1. Hf2WRe3 (space group Ama2): DFT (r2SCAN) enthalpy of formation -0.39 eV atom⁻¹
2. NaCl-type LaSb: DFT (PBE) enthalpy of formation -1.28 eV atom⁻¹; vs experiment: formation enthalpy -261.1 kJ/mol, or -1.353 eV/atom (300 K, direct-reaction isoperibol calorimetry)